When the (110) H6 Li1 Na2 Rh1 surface (space group Fm-3m) (film thickness 5.1 Å) is calculated with PBEsol, the VBM depth below vacuum is 5.1 eV.
We ran mBEEF on a neutral Hf vacancy (6-fold site) in ScHf5Si4 (space group P4/m) (40-atom cell) and found that its density of states within about 0.4 eV of the Fermi energy is 0.683 states/eV per atom.
We ran PBEsol on a neutral vacancy on the Si sublattice (site 3 of 11) in ordered Ge0.0625Si0.9375 (space group Pmm2) (32-site supercell, μ_Ge at the Ge-rich limit) and found that its defect formation energy is 3.4 eV.
We ran r2SCAN+D3(BJ)-ATM+SOC on the (110) Ru5 Si4 Ta1 surface (space group P4/mmm) (film thickness 4.1 Å) and found that its electron work function is 4.7 eV.
We ran LDA on NaCl-type BaO and found that its bulk modulus B_0 is 86 GPa. Experimentally, it has a bulk modulus of 72 GPa (powder).
We ran PBEsol on Mo-site Nb (6-fold site) in ordered W0.5Mo4.5Ge3 (space group C2) (1 out of 18) and found that its ΔE_sub is -0.4 eV.
When a sheet of Cl2 O2 Pb2 Sr1 (space group C2/m) (1L nanosheet) is calculated with HISS, the VBM depth below vacuum is 7.2 eV.
We ran HSE12 on the (101) Pt1 Si1 Zr4 surface (space group P4/mcc) (film thickness 4.2 Å) and found that its electron work function is 3.7 eV.
When B3 Hf2 (space group Cmcm) is calculated with HSE06 (remark: doubtful: it includes the strain energy of another functional's geometry), the formation energy is -1.0 eV/atom.
When a sheet of Mo2 Re1 S8 W1 (space group Cm) (1L nanosheet) is calculated with optB88-vdW, the density of states within about 0.2 eV of the Fermi energy is 0.378 states/eV per atom.
When the (11-20) NiAs-type NbS surface (film thickness 4.9 Å) is calculated with HSE06 (remark: doubtful), the density of states within about 0.2 eV of the Fermi energy is 0.618 states/eV per atom.
We ran HSEsol on the (010) surface of Bi3SeS3 (space group P21/m) (7.7 Å film) and found that its calculated lowest direct bandgap is 0.973 eV.
We ran r2SCAN on ordered Al1.5Ga0.5SeSTe (space group P1) (remark: doubtful: two programs disagree under PBEsol) and found that its optical absorption threshold at 10 per micron is 3.361 eV.
When O7 P2 V1 (space group P1) is calculated with HSE06, the calculated maximum gap around the Fermi energy is 4.218 eV, the calculated E_LUMO − E_HOMO is 4.218 eV and the max. atomic spin moment m_s is 0.778 μ_B.
When the (010) surface of AgInSe2 (space group Pna21) (17.1 Å film) is calculated with HSEsol, the VBM depth below vacuum is 6.1 eV.
When a neutral Pd-on-Cu antisite in Pd5Au2Cu (space group Pbam) (32-atom cell, from the pure elements) is calculated with optB88-vdW (remark: doubtful: it includes the strain energy of another functional's geometry), the defect formation energy is 0.3 eV.
We ran BEEF-vdW on Sr-site Na (8-fold site) in P4 Pd1 Sr3 (space group Immm) (1 out of 12) and found that its density of states within about 0.4 eV of the Fermi energy is 0.303 states/eV per atom.
When the (010) surface of V3W3Cr2 (space group Immm) (8.5 Å film) is calculated with HSE06, the calculated band gap is 0.0 eV.
We ran SCAN+rVV10 on the (010) Cd1 N2 Si1 surface (space group Pna2_1) (film thickness 16.7 Å) (remark: doubtful: it includes the strain energy of another functional's geometry) and found that its surface formation energy is 2.1 J/m².
We ran HISS on the (110) ordered Sn0.8Ge0.2Se surface (space group I4) (film thickness 13.1 Å) and found that its calculated lowest direct bandgap is 1.046 eV.
We ran HSE06 on the (110) Ba1 Ca1 Sr4 surface (space group P4/mmm) (film thickness 13.3 Å) (remark: doubtful: the cells may differ in a second way, such as a distortion that only some of them made, so their differences needn't come from the stated change) and found that its electron work function is 2.5 eV.
We ran LDA on the (0001) surface of Ag3Te (space group P63/mmc) (9.5 Å film) (remark: doubtful: it includes the strain energy of another functional's geometry) and found that its surface formation energy is 0.8 J/m².
When ordered HfPtS1.5Se2.5 (space group P3m1) is calculated with HISS, the calculated maximum gap around the Fermi energy is 0.966 eV and the calculated E_LUMO − E_HOMO is 0.966 eV.
We ran HSE06 on the (100) surface of Ti3GaC (space group P4/mbm) (11.6 Å film) and found that its calculated band gap is 0.0 eV.
We ran r2SCAN+D3(BJ)-ATM on Ga-site Al (site 1 of 2) in Ga1 In1 N3 Sc1 (space group C2/m) (1 out of 4) and found that its calculated maximum gap around the Fermi energy is 2.146 eV and its calculated E_LUMO − E_HOMO is 2.146 eV.
When the (010) Bi3 Se2 Te1 Y6 surface (space group C2/m) (film thickness 12.8 Å) is calculated with PBEsol, the density of states within about 0.2 eV of the Fermi energy is 0.577 states/eV per atom.
When Ba3CaMg2 (space group P4/mmm) is calculated with LDA (remark: doubtful: it includes the strain energy of another functional's geometry), the formation energy is 0.0 eV/atom.
When Ge1 Li2 S3 (space group Imm2) is calculated with PBEsol, the a-axis length is 3.684 Å, the lattice parameter b is 11.50 Å, the unit-cell parameter c is 5.681 Å, the ρ_calc is 2.521 g/cm^3, the mean nearest-neighbour distance is 2.266 Å and the mean Ge–neighbor distance (4 nearest neighbors) is 2.256 Å.
We ran HSE06 on the (100) ordered Hf0.8Ti0.2N surface (space group I4/m) (film thickness 3.5 Å) and found that its density of states within about 0.2 eV of the Fermi energy is 0.355 states/eV per atom.
We ran r2SCAN+rVV10 on the (100) surface of Y2Cu2Ga (space group C2/c) (9.1 Å film) and found that its electron work function is 2.9 eV.
We ran rVV10 on Zn substituting for Ga in D03 Fe3Ga (space group Fm-3m) (1 in 8) (remark: doubtful: it includes the strain energy of another functional's geometry) and found that its ΔE_sub is 0.6 eV.
We ran HSE06 on the (100) Al1 Pd2 surface (space group Pnma) (film thickness 10.8 Å) (remark: doubtful: it includes the strain energy of another functional's geometry) and found that its surface formation energy is 1.7 J/m².